{"formula": "ordered ZnSe₀.₅Te₀.₅", "sg": "#160", "xc": "WC", "elastic constant C13 [GPa]": 37.57, "elastic constant C33 [GPa]": 100.5, "elastic constant C44 [GPa]": 20.46, "Poisson's ratio (Hill average)": 0.325, "longitudinal speed of sound in a polycrystal [km/s]": 4.022, "transverse speed of sound in a polycrystal [km/s]": 2.050}
{"formula": "ordered Ge₀.₂Si₀.₈C", "sg": "#156", "xc": "PBE", "elastic constant C13 [GPa]": 50.25, "elastic constant C33 [GPa]": 513.6, "elastic constant C44 [GPa]": 150.3}
{"formula": "NiPt", "sg": "#123", "case": "at the lattice parameters of NiFe", "experimental value": "unstrained Ni0.5Pt0.5 (alloy, Fm-3m): ordered moment 0.28 μB (for Ni, magnetic diffuse neutron scattering)", "xc": "PBEsol", "elastic constant C13 [GPa]": 452.2, "elastic constant C33 [GPa]": 661.2, "elastic constant C44 [GPa]": 211.2, "largest spin moment on one atom [μB]": 0.000, "Poisson's ratio (Hill average)": 0.358, "longitudinal speed of sound in a polycrystal [km/s]": 6.466}
{"formula": "TiSiS₄", "sg": "#115", "xc": "r2SCAN+rVV10", "elastic constant C13 [GPa]": 9.84, "elastic constant C33 [GPa]": 31.64, "elastic constant C44 [GPa]": 9.92, "Poisson's ratio (Hill average)": 0.261}
{"formula": "LiInS₂", "sg": "#156", "xc": "PBEsol", "elastic constant C13 [GPa]": 20.93, "elastic constant C33 [GPa]": 50.32, "elastic constant C44 [GPa]": 10.07, "Poisson's ratio (Hill average)": 0.332, "longitudinal speed of sound in a polycrystal [km/s]": 4.048, "transverse speed of sound in a polycrystal [km/s]": 2.029}
{"formula": "wurtzite CdTe", "sg": "P63mc", "experimental value": "CdTe (zincblende, F-43m): Poisson's ratio 0.41, longitudinal speed of sound 3.4 km/s (300 K), transverse speed of sound 1.7 km/s (300 K)", "xc": "PBE", "elastic constant C13 [GPa]": 23.59, "elastic constant C33 [GPa]": 65.40, "elastic constant C44 [GPa]": 11.56, "Poisson's ratio (Hill average)": 0.335, "longitudinal speed of sound in a polycrystal [km/s]": 3.175, "transverse speed of sound in a polycrystal [km/s]": 1.583}
{"formula": "ZnFe₂HfO₆", "sg": "#146", "xc": "PBE", "elastic constant C13 [GPa]": 102.7, "elastic constant C33 [GPa]": 223.1, "elastic constant C44 [GPa]": 41.03, "largest spin moment on one atom [μB]": 3.516, "Poisson's ratio (Hill average)": 0.355, "longitudinal speed of sound in a polycrystal [km/s]": 5.834}
{"formula": "Ge3Si7", "sg": "R3m", "xc": "GFN1-xTB (tight binding)", "elastic constant C13 [GPa]": 45.25, "elastic constant C33 [GPa]": 151.5, "elastic constant C44 [GPa]": 37.98, "Poisson's ratio (Hill average)": 0.275, "Vickers hardness (empirical estimate) [GPa]": 6.467, "longitudinal speed of sound in a polycrystal [km/s]": 6.725}
{"formula": "LaAgLi", "sg": "#187", "xc": "vdW-DF", "elastic constant C13 [GPa]": 30.00, "elastic constant C33 [GPa]": 39.65, "elastic constant C44 [GPa]": 20.70, "Poisson's ratio (Hill average)": 0.339, "longitudinal speed of sound in a polycrystal [km/s]": 3.177, "transverse speed of sound in a polycrystal [km/s]": 1.569}
{"formula": "IrNi", "sg": "#123", "xc": "r²SCAN", "elastic constant C13 [GPa]": 243.1, "elastic constant C33 [GPa]": 364.0, "elastic constant C44 [GPa]": 201.8, "Poisson's ratio (Hill average)": 0.296, "longitudinal speed of sound in a polycrystal [km/s]": 5.401, "transverse speed of sound in a polycrystal [km/s]": 2.907}
{"formula": "Cd₅ZnS₃Se₃", "sg": "#156", "xc": "r²SCAN", "elastic constant C13 [GPa]": 40.48, "elastic constant C33 [GPa]": 96.45, "elastic constant C44 [GPa]": 14.72, "Poisson's ratio (Hill average)": 0.362, "longitudinal speed of sound in a polycrystal [km/s]": 3.981, "transverse speed of sound in a polycrystal [km/s]": 1.853}
{"formula": "CuCoAl2", "sg": "P4/mmm", "xc": "revPBE", "elastic constant C13 [GPa]": 124.1, "elastic constant C33 [GPa]": 169.3, "elastic constant C44 [GPa]": 118.5, "Poisson's ratio (Hill average)": 0.286, "longitudinal speed of sound in a polycrystal [km/s]": 6.434, "transverse speed of sound in a polycrystal [km/s]": 3.525}
{"formula": "Mg2TiGeO6", "sg": "R3", "xc": "PBE", "elastic constant C13 [GPa]": 82.60, "elastic constant C33 [GPa]": 268.3, "elastic constant C44 [GPa]": 74.75, "Poisson's ratio (Hill average)": 0.279, "longitudinal speed of sound in a polycrystal [km/s]": 8.067, "transverse speed of sound in a polycrystal [km/s]": 4.463}
{"formula": "mackinawite (FeS)", "sg": "#129", "xc": "rVV10", "elastic constant C13 [GPa]": 21.90, "elastic constant C33 [GPa]": 40.77, "elastic constant C44 [GPa]": 10.32, "Poisson's ratio (Hill average)": 0.272}
{"formula": "InAlO₃", "sg": "#148", "xc": "PBEsol", "elastic constant C13 [GPa]": 117.0, "elastic constant C33 [GPa]": 317.4, "elastic constant C44 [GPa]": 81.80, "Poisson's ratio (Hill average)": 0.301, "longitudinal speed of sound in a polycrystal [km/s]": 7.323, "transverse speed of sound in a polycrystal [km/s]": 3.908}
{"formula": "TiMoRu₂", "sg": "#123", "xc": "PBE", "elastic constant C13 [GPa]": 193.5, "elastic constant C33 [GPa]": 338.0, "elastic constant C44 [GPa]": 110.0, "Poisson's ratio (Hill average)": 0.315, "longitudinal speed of sound in a polycrystal [km/s]": 6.269, "transverse speed of sound in a polycrystal [km/s]": 3.259}
{"formula": "HfSi₅N₈", "sg": "#166", "xc": "PBE", "elastic constant C13 [GPa]": 105.3, "elastic constant C33 [GPa]": 484.4, "elastic constant C44 [GPa]": 176.2}
{"formula": "ordered Ta₀.₅Nb₀.₅C", "sg": "#187", "xc": "LDA", "elastic constant C13 [GPa]": 150.8, "elastic constant C33 [GPa]": 784.4, "elastic constant C44 [GPa]": 67.21}
{"formula": "MgZnAsI", "sg": "#156", "xc": "PBEsol", "elastic constant C13 [GPa]": 10.97, "elastic constant C33 [GPa]": 38.53, "elastic constant C44 [GPa]": 5.58, "Poisson's ratio (Hill average)": 0.358, "longitudinal speed of sound in a polycrystal [km/s]": 3.120, "transverse speed of sound in a polycrystal [km/s]": 1.466}
{"formula": "GaBN2", "sg": "P-4m2", "xc": "r²SCAN", "elastic constant C13 [GPa]": 176.5, "elastic constant C33 [GPa]": 525.6, "elastic constant C44 [GPa]": 212.6, "Poisson's ratio (Hill average)": 0.222, "Vickers hardness (empirical estimate) [GPa]": 27.59, "longitudinal speed of sound in a polycrystal [km/s]": 9.780}
{"formula": "wurtzite AlP", "experimental value": "AlP (F-43m): microindentation hardness 5.5 GPa", "xc": "WC", "elastic constant C13 [GPa]": 46.21, "elastic constant C33 [GPa]": 172.6, "elastic constant C44 [GPa]": 35.97, "Poisson's ratio (Hill average)": 0.283, "Vickers hardness (empirical estimate) [GPa]": 6.664, "longitudinal speed of sound in a polycrystal [km/s]": 7.888}
{"formula": "MgCdHgSe₃", "sg": "#156", "xc": "LDA", "elastic constant C13 [GPa]": 41.84, "elastic constant C33 [GPa]": 76.62, "elastic constant C44 [GPa]": 11.06, "Poisson's ratio (Hill average)": 0.392, "longitudinal speed of sound in a polycrystal [km/s]": 3.549, "transverse speed of sound in a polycrystal [km/s]": 1.499}
{"formula": "Cs₂RbF₃", "sg": "#139", "xc": "PBE", "elastic constant C13 [GPa]": 12.26, "elastic constant C33 [GPa]": 38.78, "elastic constant C44 [GPa]": 8.52}
{"formula": "CSi9", "sg": "I-4", "xc": "GFN1-xTB (tight binding)", "elastic constant C13 [GPa]": 79.32, "elastic constant C33 [GPa]": 156.0, "elastic constant C44 [GPa]": 69.95, "Poisson's ratio (Hill average)": 0.277, "Vickers hardness (empirical estimate) [GPa]": 8.238, "longitudinal speed of sound in a polycrystal [km/s]": 8.808}
{"formula": "Cd₂MgSSe₂", "sg": "#119", "xc": "r²SCAN", "elastic constant C13 [GPa]": 47.23, "elastic constant C33 [GPa]": 64.83, "elastic constant C44 [GPa]": 24.21, "Poisson's ratio (Hill average)": 0.360, "longitudinal speed of sound in a polycrystal [km/s]": 4.082, "transverse speed of sound in a polycrystal [km/s]": 1.911}
{"formula": "Pb2TiHfO6", "sg": "P4/mmm", "xc": "PBE", "elastic constant C13 [GPa]": 100.8, "elastic constant C33 [GPa]": 292.9, "elastic constant C44 [GPa]": 80.66}
{"formula": "YTeCl", "sg": "#186", "xc": "PBE+D3(BJ)", "elastic constant C13 [GPa]": 22.41, "elastic constant C33 [GPa]": 15.79, "elastic constant C44 [GPa]": 17.66, "Poisson's ratio (Hill average)": 0.272}
{"formula": "ordered AlP₀.₄As₀.₆", "sg": "#160", "xc": "PBE+D3(BJ)", "elastic constant C13 [GPa]": 39.39, "elastic constant C33 [GPa]": 155.8, "elastic constant C44 [GPa]": 38.87, "Poisson's ratio (Hill average)": 0.262, "Vickers hardness (empirical estimate) [GPa]": 6.681, "longitudinal speed of sound in a polycrystal [km/s]": 6.535}
{"formula": "ZrZn2Al", "sg": "P4/mmm", "xc": "PBEsol", "elastic constant C13 [GPa]": 71.04, "elastic constant C33 [GPa]": 186.8, "elastic constant C44 [GPa]": 84.52, "Poisson's ratio (Hill average)": 0.226, "longitudinal speed of sound in a polycrystal [km/s]": 5.766, "transverse speed of sound in a polycrystal [km/s]": 3.432}
{"formula": "LiSrP", "sg": "P-62m", "xc": "PBEsol", "elastic constant C13 [GPa]": 28.51, "elastic constant C33 [GPa]": 105.7, "elastic constant C44 [GPa]": 42.64}
{"formula": "Au₃La", "sg": "#123", "xc": "r²SCAN", "elastic constant C13 [GPa]": 75.76, "elastic constant C33 [GPa]": 102.2, "elastic constant C44 [GPa]": 11.07, "Poisson's ratio (Hill average)": 0.431, "longitudinal speed of sound in a polycrystal [km/s]": 2.755, "transverse speed of sound in a polycrystal [km/s]": 0.956}
{"formula": "Nb₂MnCoSb₂", "sg": "#160", "xc": "PBE", "elastic constant C13 [GPa]": 115.2, "elastic constant C33 [GPa]": 253.7, "elastic constant C44 [GPa]": 87.42, "Poisson's ratio (Hill average)": 0.293, "longitudinal speed of sound in a polycrystal [km/s]": 5.585, "transverse speed of sound in a polycrystal [km/s]": 3.023}